crystal & space group & theory & formation energy from the elements [eV/atom] & observed \\
\hline
Nb$_{12}$AlSn$_3$ & Pmmm & DFT (r2SCAN) & -0.22 & - \\
CaIrO3-type NaMgF$_3$ & - & DFT (r2SCAN) & -3.48 & NaMgF3 (Pnma): formation enthalpy = -1702 kJ/mol (powder, 298 K, precipitation calorimetry) \\
MnV$_2$Te$_4$ & C2/m & DFT (r2SCAN) & -0.58 & - \\
Nb4Ga2CN & P-3m1 & DFT (r2SCAN) & -0.69 & - \\
La$_2$Ni$_4$BiSb$_3$ & P$\bar{4}$m2 & DFT (r2SCAN) & -0.67 & - \\
NiRhAs$_6$ & C2/m & DFT (r2SCAN) & -0.32 & - \\
Cu2InGeTe4 & I-42m & r2SCAN+rVV10 & -0.14 & - \\
Th6BSe3S2 & C2/m & DFT (r2SCAN) & -1.65 & - \\
Pt$_4$GaGe & P4/mmm & DFT (r2SCAN) & -0.52 & - \\
Hf$_2$Fe$_3$Ir & P6$_3$/mmc & DFT (r2SCAN) & -0.44 & - \\
Am(CO$_3$)F & P$\bar{6}$2m & DFT (r2SCAN) & -2.61 & - \\
Pb4SeCl6 & Cm & r2SCAN+rVV10 & -1.29 & - \\
Ti4AuC2Bi & P-6m2 & DFT (r2SCAN) & -0.64 & - \\
LiNiIrF6 & P42nm & r2SCAN+U & -2.19 & - \\
Ag$_3$TeS$_3$ & P2$_1$/m & DFT (r2SCAN) & -0.01 & - \\
Ba$_2$CaYTe$_4$ & P2/m & r2SCAN+rVV10 & -1.91 & - \\